DFT results

In experiments on VPd3 (I4/mmm), the longitudinal speed of sound is 5.14 km/s (by ultrasonic measurement, on a polycrystal) and the transverse speed of sound is 2.66 km/s (by ultrasonic measurement, on a polycrystal). D022 VPd3 (space group I4/mmm) was studied in r2SCAN (remark: metallic, and in good metals electrons carry most of the heat), where its bulk over shear modulus equals 2.43, its longitudinal sound speed equals 5.21 km/s, its transverse sound speed equals 2.68 km/s, its mean sound speed equals 3.01 km/s, its Debye temperature equals 367 K and its minimum lattice thermal conductivity equals 0.99 W/(m K).
Within r2SCAN, Fe5Pt4 (space group I4/mmm) (remark: metallic, and in good metals electrons carry most of the heat) is found to have a bulk over shear modulus of 3.08, a longitudinal sound speed of 4.59 km/s, a transverse sound speed of 2.18 km/s, a mean sound speed of 2.46 km/s, a Debye temperature of 305 K and a minimum lattice thermal conductivity of 0.86 W/(m K).